Crystal  Space group  Case  Theory  Remark  Result  experiment
CdCl2-type nickel chloride  R-3m, No. 166  2D form, 3 ML  PBE+D2  -  largest local spin magnetic moment μ_spin 1.470 Bohr magnetons  -
TiGeSb  -  (100) thin film, ~7 Å thick, outermost Sb replaced by Sn  WC  -  DOS near E_F (about ±0.2 eV) 0.887 states/eV per atom  -
monoclinic GaAlO3  -  (100) facet, t_film = 17.5 Å  DFT (PBE)  -  ionization energy 6.87 eV  -
AlCu  P-6m2, No. 187  (11-20) facet, t_film = 6.9 Å  DFT (r2SCAN)  -  average distance from each atom to its closest neighbor 2.480 Å; film thickness t from the outermost nuclear positions 5.560 Å; minimum interatomic distance 2.456 Å  -
CoNi3B2  Fmm2  (110) surface, 7.2 Å film  DFT (PBEsol)  -  magnetic moment per atom 0.15 Bohr magnetons per atom  -
luzonite-type InGa3N4  -  -  GFN1-xTB (tight binding)  -  shear sound speed (polycrystalline) 2.809 km s⁻¹; Debye temperature Θ_D from the average sound velocity 388.9 K  -
Ti4HgPbC2  P-6m2  (11-20) surface, 4.7 Å film  DFT (r2SCAN)  -  workfunction 3.54 eV  -
LiCuHBr  R3m  (11-20) surface, 3.8 Å film  DFT (PBE)  -  film thickness t from the outermost nuclear positions 2.318 Å; minimum interatomic distance 1.547 Å  -
CSi9  I-4m2, No. 119  P replacing Si (PSi) (site 1 of 5), 1/45 substitution  DFT (PBE)  -  substitutional energy -0.03 eV  -
NiZnSe2  R-3m, No. 166  -  DFT (r2SCAN)  -  DOS near E_F (about ±0.2 eV) 0.669 states/eV per atom; average band velocity magnitude at E_F 4.705 10⁵ m/s  -
WC  Cmcm  (001) surface, 7.4 Å film  DFT (PBE)  doubtful: it includes the strain energy of another functional's geometry  surface energy γ 3.35 J/m2  WC (P-6m2): mean surface energy 2.8 J/m²
Mg3Zn5O8  Cm  Al substituting for Zn (site 2 of 4), 1 in 10  DFT (PBE)  -  substitutional energy -2.52 eV  -
Si8GeCSn6  Cm, No. 8  -  AM05  doubtful: the cell and its end members may not have kept one structure  excess enthalpy over a mechanical mixture of Pm Si4GeSn3 and Pm Si4CSn3 71.53 meV atom⁻¹  -
Ti2InN3  P-3m1, No. 164  S replacing N (SN) (next to 3 In and 3 Ti), 1/12 substitution  DFT (PBEsol)  -  unit cell dimension a 3.108 Å; lattice parameter c 7.822 Å; doped-site bond distance d_avg, averaged over the 6 nearest neighbours 2.425 Å; atomic volume change ΔΩ/Ω_0 4.745 %  -
titanium dioxide(B)  -  N replacing O (NO) (site 3 of 4), N doping level: 12.5%  DFT (r2SCAN)  -  net μ_spin per cell 1 Bohr magnetons; largest local spin magnetic moment μ_spin 0.597 Bohr magnetons  -
In2SeS  R3m, No. 160  2D form, layer number N = 1  DFT (LDA)  doubtful  CBM depth below vacuum 4.48 eV  -
TiMoN2  P-3m1, No. 164  -  DFT (PBEsol)  -  computed bandgap energy 0.00 eV  -
TiMoS4  Cm  -  rev-vdW-DF2  -  DOS near E_F (about ±0.4 eV) 0.300 states/eV per atom  -
Cu2InGaO4  P-3m1  neutral H interstitial, 32-atom cell, from the pure elements  DFT (PBEsol)  -  E_form 0.59 eV  -
AgAl3  C2/m  Ge substituting for Al (next to 4 Ag and 8 Al), 1 in 27  PET-OMat-S (machine-learned potential)  -  substitutional energy 0.36 eV  -
cubic cadmium telluride  F-43m, No. 216  -  DFT (LDA)  -  unit cell dimension a 6.424 Å; density ρ 6.015 g/cm³; average distance from each atom to its closest neighbor 2.781 Å; minimum interatomic distance 2.781 Å  a = 6.482 Å (zinc blende), density 5.8 g/cm³ (zinc blende)
B6N3AsP2  P31m, No. 157  (10-10) facet, t_film = 8.7 Å  DFT (PBE)  -  ionization energy 4.44 eV  -
GaAlB2N4  Cm, No. 8  (010) facet, t_film = 5.7 Å  PBE0@PBE  -  computed bandgap energy 4.47 eV  -
t-lanthanum niobate  -  (001) facet, t_film = 11.5 Å  vdW-DF2  -  CBM depth below vacuum 3.38 eV  -
Zn3CdO4  Pm-3m, No. 221  -  optB88-vdW  -  Debye temperature Θ_D from the average sound velocity 463.6 K  -
Al3Sb2P  I-4m2, No. 119  (100) facet, t_film = 8.5 Å  DFT (PBE)  -  surface energy γ 0.57 J/m2  -
Nb2AlC MAX phase  P63/mmc  neutral Al vacancy, 32-atom cell, from the pure elements  DFT (r2SCAN)  doubtful  E_form 3.35 eV  -
Ni2Al5  P63/mmc  neutral Al vacancy (next to 8 Al and 3 Ni), 28-atom cell  DFT (PBE)  -  mean outward relaxation of the nearest neighbours around the defect -0.027 Å; greatest distance moved by any host atom 0.148 Å  -
zinc-blende tin carbide  -  (110) facet, d_slab = 8.9 Å, hydrogen termination  DFT (PBE)  -  computed bandgap energy 1.85 eV  -
GeSi5  I-4m2, No. 119  neutral Cu in an interstitial position (Cu_i), supercell of 30 atoms, under germanium-rich conditions  MACE-MPA-0 (machine-learned potential)  -  E_form 1.21 eV  -
B1 indium nitride  -  (001) facet, t_film = 7.1 Å  DFT (PBE)  -  average distance from each atom to its closest neighbor 2.334 Å; film thickness t from the outermost nuclear positions 4.668 Å; minimum interatomic distance 2.333 Å  -
Ba2TiSnO6  P4/mmm, No. 123  -  r²SCANh  -  computed bandgap energy 3.06 eV  -